Re2Co3Si (P63/mmc) by r²SCAN → compression modulus 340 GPa
BiCuF6 (R-3m) by r²SCAN → formation enthalpy -2.04 eV per atom
GaCoN2 (I-42d) by r²SCAN → formation enthalpy -0.09 eV per atom
MgPb5 (P4/mmm), no spin by r²SCAN → formation enthalpy -0.02 eV per atom
PbLiBr3 (Pnma) by r²SCAN+rVV10 → V/N 26.4 Å³ per atom
PdCoCl4 (P21/m) by r²SCAN+U → net spin moment 0.00 μB/atom
Yb3TlN (Pm-3m) by r²SCAN → V/N 22.0 Å³ per atom
CsCl-type InAs by GGA-PBE → V/N 22.9 Å³ per atom [experiment: InAs (F-43m): volume = 27.79 Å³/atom (diffraction)]
MnSO4 (Pc) by GGA-PBE → net spin moment 0.00 μB/atom
Al2Mn2Ac (I4/mmm) by r²SCAN → formation enthalpy -0.24 eV per atom
NiK2Br2Cl2 (I4/mmm) by r²SCAN+rVV10 → V/N 26.3 Å³ per atom
Ag5SbSe4 (Cmc21) by r²SCAN+rVV10 → V/N 22.8 Å³ per atom
TlPO2F2 (P21/m) by rev-vdW-DF2 → crystal density 4.77 g/cc, energy relative to the most stable decomposition products 3 meV atom⁻¹
Ag2K2GeS4 (I222) by HSE → calculated VBM–CBM gap 2.36 eV
MoAgF8 (P21) by r²SCAN+U → formation enthalpy -2.16 eV per atom
Mn2BeCs2Se4 (P42/nnm) by HSE → calculated VBM–CBM gap 3.30 eV